In experiments on Ni3Al (Pm-3m), the cohesive energy is 4.62 eV per atom (L1_2). Within r²SCAN+rVV10, γ′-trinickel aluminide in Pm-3m is found to have a cohesive energy (Ec) of 5.04 eV/atom.

When EuTiO3 (perovskite, slightly tetragonal at low temperature, I4/mcm) is measured, the saturation moment per atom is 1.346 μB (powder, SQUID magnetometry). Within DFT-LDA, cubic europium titanate (remark: in its own antiferromagnetic order) is found to have a magnetization M of 0.00 μ_B/atom.

Measurements on NiS2 (Pa-3) find a = 5.676 Å (pyrite). Within PBE+D3, pyrite-type nickel disulfide in Pa-3 (remark: D3 may have made this false) is found to have a length of lattice vector a of 5.559 Å.

Within HSE, In4Se3 in Pnnm is found to have an E_form of -0.52 eV/atom.

Measurements on Na2SrGeS4 (R3c) find a = 23.543, c = 6.946 Å (296 K, diffraction). rhombohedral Na₂SrGeS₄ in R3c was studied in r²SCAN, where its length of lattice vector a equals 23.698 Å and its length of lattice vector c equals 6.956 Å.

half-Heusler ZrCoSb was studied in B3LYP, where its calculated energy band gap equals 1.97 eV.

orthorhombic samarium aluminate was studied in HSEsol (remark: 4f levels left out), where its calculated smallest direct band-gap energy Eg,dir equals 6.26 eV.

Measurements on MnSe2 (Pa-3) find an ordered moment of 5 μB (pyrite, for Mn). pyrite-type manganese diselenide in Pa-3 (on the r2SCAN structure) was studied in r²SCAN with its own U and V, where its spin contribution to the Mn magnetic moment equals 4.57 Bohr magnetons.

Experiment gives SrH2 (Pnma) a volume of 14.93 Å³/atom (293 K, diffraction). Within HSEsol, cotunnite-type strontium hydride is found to have a volume per atom of 14.3 Å^3/atom.

In experiments on AlN (P63mc), the bulk modulus is 208 GPa (wurtzite). wurtzite aluminum nitride in P6₃mc was studied in rev-vdW-DF2, where its compression modulus equals 198 GPa.

Within OFR2, Heusler-type trimanganese silicide is found to have a magnetization M of 0.25 μ_B/atom.

In the lab, AlP (F-43m) shows a bulk modulus of 95 GPa. Within BLYP, zinc blende aluminum phosphide in F-43m is found to have a compression modulus of 75 GPa.

In experiments on Mn2B (I4/mcm), a = 5.15, c = 4.21 Å (CuAl2 type (C16)). tetragonal dimanganese boride in I4/mcm was studied in vdW-DF2, where its length of lattice vector a equals 5.141 Å and its length of lattice vector c equals 4.243 Å.

Experiment gives Nd2CuO4 (I4/mmm) a = 3.942, c = 12.165 Å (tetragonal, ceramic, 298 K, powder X-ray diffraction). Within rVV10, T′-phase neodymium cuprate is found to have a length of lattice vector a of 3.998 Å and a length of lattice vector c of 12.376 Å.

Experiment gives MnNi (P4/mmm) a volume of 11.89 Å³/atom (diffraction). Within r²SCAN, tetragonal MnNi in P4/mmm is found to have a volume per atom of 12.5 Å^3/atom.

Experiment gives TiTe2 (P-3m1) a volume of 26.76 Å³/atom (diffraction). 1T-titanium ditelluride was studied in AM05, where its volume per atom equals 25.8 Å^3/atom.

When Sr2Bi2O5 (Pnma) is measured, a = 14.307 Å (powder XRD, on the paper's own axes). orthorhombic Sr₂Bi₂O₅ in Pnma was studied in r²SCAN+D3, where its length of lattice vector a equals 14.232 Å, its b-axis lattice constant equals 6.167 Å and its length of lattice vector c equals 7.627 Å.

Measurements on CoCl2 (R-3m) find an ordered moment of 3.1 μB (rhombohedral, for Co, neutron diffraction). CdCl2-type cobalt chloride in R-3m was studied in revPBE (remark: it relaxed far from the starting structure), where its spin contribution to the Co magnetic moment equals 2.54 Bohr magnetons.

As measured, Ru (P63/mmc) has a shear modulus of 172.6 GPa, a Young's modulus of 430 GPa, a Poisson's ratio of 0.251 (hcp), a C11 of 562.6 GPa (hcp, single crystal, 298 K, adiabatic), a C12 of 187.8 GPa (hcp) and a C13 of 167.4 GPa (hexagonal, single crystal, 293 K, ultrasonic). hexagonal close-packed ruthenium was studied in HSEsol, where its isotropic shear modulus equals 246 GPa, its isotropic Young's modulus equals 611 GPa, its isotropic transverse contraction ratio equals 0.240, its c11 equals 710 GPa, its c12 equals 226 GPa and its c13 equals 212 GPa.

cubic LaIn₃ in Pm-3m was studied in vdW-DF3-opt2, where its volume per atom equals 26.7 Å^3/atom.

When BaCuSeF (P4/nmm) is measured, a = 4.239, c = 9.122 Å. Within r²SCANh, tetragonal BaCuSeF in P4/nmm is found to have a length of lattice vector a of 4.223 Å and a length of lattice vector c of 9.165 Å.

Experimentally, MgF2 (P42/mnm) has a static permittivity of 5.5. Within BLYP, rutile magnesium fluoride in P4₂/mnm is found to have a static dielectric constant ε0 of 5.7.

In the lab, PbMoO4 (I41/a) shows a formation enthalpy of -1051.9 kJ/mol (wulfenite, 298.15 K). wulfenite (PbMoO4) in I41/a was studied in HSE06+D3 (remark: D3 may have made this false), where its E_form equals -1.77 eV/atom.

When YSb (Fm-3m) is measured, the volume is 29.28 Å³/atom (diffraction). rock salt yttrium antimonide was studied in r²SCAN0, where its volume per atom equals 29.8 Å^3/atom.